Formula, Symmetry, System, Theory, Remark, Calculated band gap [eV], experiment
In4Se3S, P3m1, -, r²SCAN+D4, -, 0.78, -
Zn4Se3Te, -, two-dimensional crystal, LDA, -, 1.51, -
FeCo6Ni, Pm, -, PBEsol, -, 0.00, -
Ga2AlN3, P3m1, +1.5% uniaxial strain parallel to [11-20], LDA, -, 2.42, "Ga2AlN3 (alloy, P63mc): band gap 4.09 eV (film, photoluminescence peak)"
CdHgSSe, P3m1, +1.6% uniaxial strain parallel to [0001], HSE06, -, 0.48, -
AlB2P2As, I-4m2, -, PBEsol, -, 0.44, -
CaCl2, -, "two-dimensional crystal, uniaxially strained in-plane by +1.5%, normal to a shortest lattice vector", LDA, -, 5.57, -
RbLiNb2O6, R3, -, PBEsol, -, 3.95, -
Ge4SSe2Te, Pm, +1.2% uniaxial strain along [100], rSCAN, -, 0.79, -
SnGeN2, Ima2, +1.5% (010) biaxial strain, PBE0@PBE, -, 2.11, -
ScLuO3, P3m1, -2% uniaxial strain along [1-100], PW91, -, 3.60, -
W2Nb2Se7Te, Pm, -, r²SCAN+D3(BJ), -, 0.00, -
Na2PtO6, R-3, at p = 1.5 GPa, HSE06@PBE, -, 2.90, -
Hf3ZrC4, R-3m, -1.5% uniaxial strain parallel to [0001], PBE, -, 0.00, -
willemite-II Si3N4, I-43d, -, HSE06, -, 5.48, Si3N4 (amorphous): band gap 5.0 eV (298 K)
PdAu7, Cmmm, -1% uniaxial strain parallel to [100], WC, -, 0.00, -
Y6ScAlN8, C2/m, -, LDA, doubtful: the gap is so narrow that the bands may be crossed or inverted, 0.02, -
MnFe6Pt, P4/mmm, +1% uniaxial strain parallel to [110], PBEsol, -, 0.00, -
Mo2SSe3, P2/m, +4.5% shear deformation between [010] and [001], r²SCAN+D3(BJ), -, 0.89, -
GaP, R-3m, "under biaxial strain of +1.5% in the (0001) plane, other dimensions fixed", GW (G0W0@PBE), -, 1.39, unstrained GaP (F-43m): band gap 2.2 eV
In3GaO6, R3, -, PBE0@PBE, -, 3.64, -
GaAlO3, R3c, +0.75% biaxial strain in the (10-10) plane, PBEsol, -, 3.76, "GaAlO3 (alloy, R-3c): band gap 6.45 eV (film, XPS energy-loss onset)"
WNb3, P4/mmm, -, PBE, -, 0.00, -
NaBiS2, I41/amd, -, PBE+D3, -, 0.75, "NaBiS2 (alloy, Fm-3m): band gap 1.4 eV (nanostructure, optical absorption)"
B1 PbTe, -, -, HSE06, -, 1.20, band gap 0.3 eV (approximate)
ZrPtSe4, P-3m1, -, LDA (VWN), -, 0.00, -
CdTe, P63/mmc, -, HSE06, -, 0.00, CdTe (F-43m): band gap 1.45 eV (bulk)
WTe2, -, "sheet, +3% uniaxial strain along a shortest lattice vector, other dimensions held", HSE06@PBE, -, 1.44, -
SiSn, F-43m, -, HSE06, -, 1.12, -
Al2PAs, P3m1, +2% biaxial strain in the (0001) plane, GW (G0W0@PBEsol), -, 1.91, -
CsRbSCl6, I-4m2, -, PBEsol, -, 2.21, -
CoAg2Cu, P-6m2, +0.5% (0001) biaxial strain, PBE, -, 0.00, -